{"formula": "2H-ZnS", "xc": "DFT-PBEsol", "wavenumber of the lowest-lying optical phonon at the Brillouin zone centre (negative if imaginary) [cm^-1]": 68.45, "ε∞ (isotropic average)": 6.014, "measured": "ZnS (phase not stated): electronic permittivity 5.1 (square of refractive index)"}
{"formula": "SiO2", "sg": "P3121", "case": "+3.6% biaxial strain in the (0001) plane, other dimensions held", "xc": "HSE06+D4", "calculated electronic band gap [eV]": 7.60, "measured": "unstrained SiO2 (quartz, P3121): band gap 9.0 eV (approximate)"}
{"formula": "ZrCSi2Te8", "sg": "P3m1", "xc": "rev-vdW-DF2", "calculated electronic band gap [eV]": 0.00}
{"formula": "Sc3Ga2AlN6", "sg": "Cm", "case": "P = 16 GPa", "xc": "HSEsol", "calculated smallest direct gap [eV]": 3.274}
{"formula": "ZnSiN2", "sg": "P3m1", "case": "at 3 GPa", "xc": "DFT-PBE", "remark": "without LO-TO splitting", "ω_max(Γ) [cm^-1]": 1001}
{"formula": "AsNbTe4", "case": "2D form", "xc": "RPBE+SOC", "remark": "doubtful", "WF [eV]": 4.43}
{"formula": "In3Ga2P3As2", "sg": "R3m", "case": "P = 2 GPa", "xc": "DFT-PBEsol", "cell volume per atom [Å^3/atom]": 23.6}
{"formula": "YGaAlN3", "sg": "C2/m", "xc": "DFT-PBEsol", "avg. NN distance at the Ga site (6 neighbors) [Å]": 2.204}
{"formula": "PbGeO2", "sg": "P4/nmm", "xc": "RPBE", "calculated electronic band gap [eV]": 1.24}
{"formula": "LuIn3", "sg": "Pm-3m", "xc": "SCAN", "remark": "doubtful: it includes the strain energy of another functional's geometry", "E_f [eV per atom]": -0.48}
{"formula": "InS", "sg": "Pnnm", "xc": "AM05", "remark": "doubtful: it relaxed to a cell whose proportions differ from the given one's by over 8%", "cell volume per atom [Å^3/atom]": 23.6, "measured": "volume 23.29 Å³/atom (diffraction)"}
{"formula": "α-HGaO2", "sg": "Pnma", "xc": "rSCAN", "conduction-band effective mass [m_e]": 0.31}
{"formula": "AgIn2Sn2", "sg": "I4mm", "xc": "PBE+D3(BJ)", "cell volume per atom [Å^3/atom]": 24.6}
{"formula": "Mg5Zn2O7", "sg": "C2/m", "xc": "TPSS", "conduction-band effective mass [m_e]": 0.29}
{"formula": "NaLi5Sb2", "sg": "P3m1", "xc": "DFT-PBEsol", "lattice parameter a [Å]": 4.725, "lattice parameter c [Å]": 8.676, "density [g/cm^3]": 2.981, "average distance from each atom to its closest neighbor [Å]": 2.763}
{"formula": "alpha-cristobalite GeO2", "sg": "P41212", "case": "+1.2% biaxial strain in the (001) plane", "xc": "DFT (LDA)", "wavenumber of the lowest-lying optical phonon at the Brillouin zone centre (negative if imaginary) [cm^-1]": 75.90}
{"formula": "ZrMoSi2", "sg": "Pmm2", "case": "on the lattice of TiMoSi2", "xc": "DFT-PBE", "electronic density of states near the Fermi level (within about 0.2 eV) [states/eV per atom]": 0.417, "⟨vF⟩ [10⁵ m/s]": 5.866}
{"formula": "Fe2PtNi", "sg": "P3m1", "xc": "SevenNet-0 (machine-learned potential)", "bulk modulus B [GPa]": 239}
{"formula": "Ga2NP", "sg": "P3m1", "case": "+2.4% axial strain along [0001] at fixed cross-section", "xc": "PET-MAD-S 1.6 (machine-learned potential)", "strain energy per atom [meV per atom]": 7.157, "uniaxial stress (tension positive) [GPa]": 5.894}
{"formula": "HfSe2", "sg": "P21/c", "xc": "PET-MAD-S 1.6 (machine-learned potential)", "remark": "without LO-TO splitting", "ω_max(Γ) [cm^-1]": 250}
{"formula": "NiPtAg2Cu4", "sg": "P4/mmm", "xc": "DFT-PBEsol", "lattice parameter a [Å]": 4.264, "lattice parameter c [Å]": 11.42, "density [g/cm^3]": 11.57, "average distance from each atom to its closest neighbor [Å]": 2.552}
{"formula": "Sc4N3F3", "sg": "C2", "case": "+1% uniaxial strain along [100]", "xc": "PET-MAD-S 1.6 (machine-learned potential)", "strain energy per atom [meV per atom]": 0.436, "uniaxial stress (tension positive) [GPa]": 1.111}
{"formula": "HfWN", "sg": "Cmmm", "xc": "DFT (r2SCAN)", "calculated electronic band gap [eV]": 0.00}
{"formula": "Ga3NPAs", "sg": "P3m1", "xc": "DFT-PBEsol", "lattice parameter a [Å]": 3.687, "lattice parameter c [Å]": 9.121, "density [g/cm^3]": 5.088, "average distance from each atom to its closest neighbor [Å]": 2.170}
{"formula": "CdHgZnTe3", "sg": "P3m1", "xc": "DFT-PBE", "remark": "doubtful", "G_Hill [GPa]": 13.95, "polycrystalline Young's modulus (Hill) [GPa]": 37.09, "elastic stiffness constant C11 [GPa]": 56.67, "elastic stiffness constant C12 [GPa]": 28.42, "elastic stiffness constant C13 [GPa]": 22.64, "elastic stiffness constant C33 [GPa]": 65.30}
{"formula": "GaAlAsSb", "sg": "R3m", "xc": "DFT-PBE", "E_f [eV per atom]": -0.28}
{"formula": "NiCoSi4", "sg": "P4/mmm", "xc": "DFT-PBEsol", "E_f [eV per atom]": -0.54}
{"formula": "AlGaHfMoO8", "sg": "Cm", "case": "+1.2% equibiaxial strain in (010)", "xc": "DFT (r2SCAN)", "cell volume per atom [Å^3/atom]": 12.4}
{"formula": "RbNiNb2O7", "sg": "Pmc21", "xc": "PBE+U", "E_f [eV per atom]": -2.37}
{"formula": "LaNaTi2O6", "sg": "P4/mmm", "xc": "DFT-PBE", "wavenumber of the lowest-lying optical phonon at the Brillouin zone centre (negative if imaginary) [cm^-1]": -76.60}
{"formula": "Cd3ZnTe4", "sg": "Cm", "xc": "PET-MAD-S 1.6 (machine-learned potential)", "E_f [eV per atom]": -0.57}
{"formula": "Co2PBi", "sg": "P-6m2", "xc": "DFT-PBEsol", "cell volume per atom [Å^3/atom]": 14.9}